Co5Ir2Ni (C2/m, #12), -0.8% uniaxial strain along [100] / DFT (PBEsol) / lattice parameter a 8.633 angstrom / lattice constant b 5.140 angstrom / lattice constant c 4.343 angstrom / D_calc 13.40 g/cc / avg. NN distance rNN 2.512 angstrom / shortest Ir–X distance (X in the first shell) 2.511 angstrom
Heusler Ni2MnSn (Fm-3m), -1.6% biaxial strain in the (111) plane / rSCAN / net magnetization 1.08 μB per atom; vs lab value: unstrained Ni2MnSn (Fm-3m): saturation moment per atom = 1.02 μB
C2SiSn (P3m1, #156) / PET-MAD-S 1.6 (machine-learned potential) / G_VRH 119.3 GPa / Young's modulus E in the Hill approximation 290.9 GPa / C11 341.9 GPa / C12 101.8 GPa / C13 61.44 GPa / C33 424.1 GPa
hexagonal-diamond Ge (P63/mmc), +0.8% uniaxial strain along [11-20] / Tersoff (force field) / strain energy per atom 0.678 meV/atom / uniaxial stress (tension positive) 1.173 GPa
NaCl-type SSn / r2SCAN meta-GGA / G_VRH 33.42 GPa / Young's modulus E in the Hill approximation 84.96 GPa / C11 147.7 GPa / C12 18.96 GPa / C44 20.85 GPa / Hill-averaged Poisson ratio 0.271; vs lab value: SSn (Pnma): shear modulus = 23.11 GPa (polycrystal, 97% dense, ultrasonic speeds), Young's modulus = 39.6 GPa (ultrasonic pulse echo), Poisson's ratio = 0.37 (ultrasonic pulse echo)
HfO8Ti3 (Immm, #71), +2.25% biaxial strain in the (001) plane, other dimensions held / GLLB-SC (remark: doubtful) / electron band mass 1.43 m₀
B2CoFe (I-4m2, #119) / r2SCAN meta-GGA / net magnetization 0.45 μB per atom
LaYTa2O8 (C2), +1.5% biaxial strain in the (001) plane / DFT (PBE) / computed VBM–CBM gap 4.19 eV
CuF6Sn (R-3, #148), +1% uniaxial strain along [0001] / DFT (PBE) / net magnetization 0.12 μB per atom
Hf3NbO8 (Amm2, #38), -3% uniaxial strain along [010] / WC (remark: doubtful: the average over energy may be far from the value at the Fermi level itself, and can even change the other way) / D(E) averaged from about 0.4 eV below to about 0.4 eV above EF 0.311 states/eV per atom
O2Si (R32, #155) / DFT (PBE) / G_VRH 27.29 GPa / Young's modulus E in the Hill approximation 71.83 GPa / C11 77.46 GPa / C12 30.20 GPa / C13 61.56 GPa; vs lab value: O2Si (amorphous, vitreous): shear modulus = 31 GPa (298 K), Young's modulus = 73 GPa (298 K)
PtSSe (C2/m, #12), +1.5% biaxial strain in the (010) plane / PBE+D3(BJ) / mean atomic volume 19.2 Å³ per atom
PtS2, free-standing 2D crystal / PET-OMat-S (machine-learned potential) / mean 2D Young's modulus 70.85 N/m
NbO14TaY6 (C2/m, #12), +1.5% biaxial strain in the (010) plane, other dimensions held / SevenNet-l3i5+D3(BJ) (machine-learned potential) / strain energy per atom 7.452 meV/atom / mean in-plane normal stress in the tension-positive convention 5.754 GPa
CGe4Si3Sn2 (R3m, #160), -1.5% biaxial strain in the (0001) plane / DFT (PBE) / lattice parameter a 3.905 angstrom / lattice constant c 49.45 angstrom / D_calc 4.760 g/cc / avg. NN distance rNN 2.355 angstrom / shortest C–X distance (X in the first shell) 2.205 angstrom / largest C–ligand distance in the first coordination shell 2.346 angstrom
N8PbSi5 (R-3m, #166) / HSE06@PBE / computed direct band gap 2.185 eV
Nb2S2SeTe (P3m1), P3m1 order with 8% unlike pairs / PBE+D3(BJ) / mean atomic volume 20.7 Å³ per atom
Ag2AsCa2Sb (Pmm2, #25) / MACE-MPA-0 (machine-learned potential) / formation energy per atom -0.65 eV/atom
Co3InO6 (R3, #146), on the lattice of Ti3InO6 / DFT (PBEsol) / avg. NN distance rNN 1.948 angstrom / Co-site bond length averaged over the 6 nearest neighbours 2.036 angstrom
MoPtTe4 (P-3m1, #164) / rev-vdW-DF2 (remark: doubtful) / D(E) averaged from about 0.2 eV below to about 0.2 eV above EF 0.534 states/eV per atom
Hf2S10Zr3, free-standing 2D crystal, +2.4% biaxial strain in its plane / r2SCAN meta-GGA / conduction band minimum below the vacuum level 5.10 eV
Pt3S2Se4 (P-3m1, #164) / PBE+D3(BJ) (remark: doubtful) / D(E) averaged from about 0.2 eV below to about 0.2 eV above EF 0.178 states/eV per atom
C6Cs2IrLiN6 (Fm-3m, #225), +3.6% biaxial strain in the (001) plane / DFT (PBEsol) (remark: without LO-TO splitting) / highest-frequency Γ mode without LO–TO splitting 2219 cm-1
AlN6Sc5 (R3, #146), on the lattice of Ga5AlN6 / HSE06 hybrid DFT / computed direct band gap 4.608 eV